PET-OMAD-S (machine-learned potential) predicts that Cs2SnGeI6 (space group P4/m) (-3% uniaxial strain along [100], other dimensions held) has an E_strain of 3.311 meV per atom and a stress along the uniaxial loading direction (positive for tension) of -0.842 GPa.
PBE predicts that ZnSe (space group Fm-3m) has an E_f of -0.4 eV per atom. As measured, ZnSe (F-43m) has a formation enthalpy of -160 kJ/mol, or -0.85 eV/atom (298 K, thermochemical tables).
AM05 predicts that Rb2PtC2 (space group P-3m1) (remark: without LO-TO splitting) has an ω_max(Γ) of 1785 cm-1. Measurements on it find a highest zone-centre phonon of 1833 cm⁻¹ (powder, Raman).
PBE predicts that TaCo4Al (space group P-3m1) (non-spin-polarized) has a lattice parameter along the a axis of 4.715 angstrom, a unit cell dimension c of 7.603 angstrom, a crystallographic density D_x of 10.07 g/cc and a ⟨d_NN⟩ of 2.438 angstrom.
PBE predicts that Lu6Co2In (space group Immm) has a magnetic moment of 0.0 μB/atom.
PBEsol predicts that Cd3F2Br4 (space group I4/mmm) (+1.6% (001) biaxial strain) has an out-of-plane strain normal to (001) of -0.382 %.
PBEsol gives berlinite (AlPO4) a lattice parameter along the a axis of 4.979 angstrom, a unit cell dimension c of 11.04 angstrom, a crystallographic density D_x of 2.563 g/cc, a ⟨d_NN⟩ of 1.579 angstrom, a smallest first-neighbour distance of aluminum of 1.754 angstrom and a longest center-to-vertex distance in the Al coordination polyhedron of 1.760 angstrom. As measured, it has a = 4.94, c = 10.95 Å (α) and a density of 2.56 g/cm³ (trigonal, single crystal, 298 K).
PBE predicts that HfMo3N4 (space group C2/m) (+1.2% uniaxial strain along [100]) has a V/N of 11 Å³/atom.